DFT results

cadmium chloride in R-3m, structure relaxed with r2SCAN+rVV10
functional: evGW0
calculated minimum vertical gap between the valence and conduction bands: 6.41 eV
experiment: band gap = 6.4 eV (single crystal, near-normal-incidence reflectance)

zircon-type lutetium phosphate in I4_1/amd
functional: revPBE+D3
cell volume per atom: 11.6 Å^3/atom
experiment: volume = 11.44 Å³/atom (298 K, diffraction)